First-principles data

rutile-type nickel difluoride, (001)-plane biaxial strain: +1.6% by HSE06 -> net magnetic moment 0.00 μB/atom
NbV3O8 (niobium vanadium oxide) (Cmmm) by PBEsol -> net magnetic moment 0.33 μB/atom
RuZrSrBaO6 (Pmmm) by PBE (remark: doubtful) -> net magnetic moment 0.20 μB/atom
Ta2CrC3 (tantalum chromium carbide) (Immm), (001)-plane biaxial strain: -1% by PBE -> net magnetic moment 0.37 μB/atom
Tb2BiO2 (terbium bismuth oxide) (I4/mmm) by PBE -> net magnetic moment 2.37 μB/atom
iron platinum (FePt) (Pm-3m) by PBE (remark: not the ground state) -> net magnetic moment 1.70 μB/atom; vs experiment: FePt (P4/mmm): saturation moment per atom 1.7 μB (magnetization)
TaTi2VO8 (Cm) by PBEsol -> net magnetic moment 0.17 μB/atom
La3TiAl2O9 (Cmmm) by LDA -> net magnetic moment 0.06 μB/atom
FeNi2Ge (P4/mmm), -1% biaxial strain in the (001) plane by r²SCAN (remark: not the ground state) -> net magnetic moment 0.79 μB/atom
manganese aluminum boride MAB phase (Cmmm), ferromagnetic (001) sheets with alternating magnetization by LDA -> net magnetic moment 0.00 μB/atom
VPt3Se8 (vanadium platinum selenide) (P-3m1), [1-100] axis strained uniaxially by +2% by LDA -> net magnetic moment 0.13 μB/atom
NaInV2O6 (sodium indium vanadium oxide) (C2/c) by PBE+U -> net magnetic moment 0.00 μB/atom
BaSrRu2O6 (barium strontium ruthenium oxide) (Imm2), (001)-plane biaxial strain: -1% by LDA (remark: doubtful) -> net magnetic moment 0.18 μB/atom
rhodochrosite (manganese(II) carbonate) (R-3c) by r2SCAN+rVV10 -> net magnetic moment 0.00 μB/atom
intermetallic Co3Ir (Pmm2) by revPBE -> net magnetic moment 1.29 μB/atom
CuFeNbO4 (copper iron niobium oxide) (P4_322) by r²SCAN -> net magnetic moment 0.28 μB/atom